rubidium beryllium arsenide RbBeAs [P63/mmc], with the lattice vectors of RbBeP | PET-OMAD-S (machine-learned potential) | Hill-averaged shear modulus GH: 36.20 GPa | Hill-averaged Young's modulus: 88.56 GPa | elastic modulus C11: 135.8 GPa | elastic modulus C12: 37.28 GPa | elastic modulus C13: 17.04 GPa | elastic modulus C33: 84.53 GPa
AgAuGa2Se8 [P-1] | OFR2 | computed band gap: 0.00 eV
Ta-V-Co compound Ta3VCo2 [Fmm2], uniaxial strain ∥ [001]: +1.5% | optB88-vdW | electronic DOS in a window of about ±0.2 eV centered on the Fermi energy: 0.921 states/eV per atom
Cr-Pt compound CrPt [Pmma] | WC | magnetic moment per atom: 0.00 μB/atom
Pb2Cd3S3Se2 [R3m] | HSE | E_form: -0.58 eV/atom
Zr-Pt-Ag compound ZrPt6Ag [Cmmm], Cmmm ordering | EAM (force field) | Hill-averaged shear modulus GH: 30.19 GPa | Hill-averaged Young's modulus: 86.04 GPa | highest Gamma-point phonon wavenumber of the calculated cell: 205.0 cm⁻¹ | energy difference ΔE with respect to the P4/mmm ordered configuration: -11.92 meV atom⁻¹ | Poisson's ratio from the Hill-averaged bulk and shear moduli: 0.425 | longitudinal wave velocity of the polycrystalline aggregate: 3.626 km/s
TiVO4 [I-4m2], +1.5% biaxial strain in the (001) plane | LAK | magnetic moment per atom: 0.17 μB/atom
Ti-Ag-Al compound TiAg6Al6 [Immm] | EAM (force field) | B0: 86 GPa
Sc-Hf-Zr-Zn compound Sc2HfZr3Zn6 [I4mm] | GGA-PBEsol | computed band gap: 0.00 eV
chromium nitride [I4/mmm], ε_biax = -2% in the (110) plane | HSE | highest spin magnetic moment among all atomic sites: 2.695 μ_B [experiment: unstrained CrN (orthorhombic antiferromagnetic, Pnma): ordered moment = 2.36 μB (for Cr, neutron diffraction)]
lead mercury telluride Pb3HgTe4 [P4/mmm], at a pressure of 8 GPa | r²SCAN (remark: doubtful: two programs disagree under PBEsol) | n at 589 nm: 4.744
α-Al4SiC4 | B1WC | computed band gap: 2.05 eV [experiment: band gap = 2.5 eV (hexagonal wurtzite-type Al4SiC4, phase modulated spectroscopic ellipsometry)]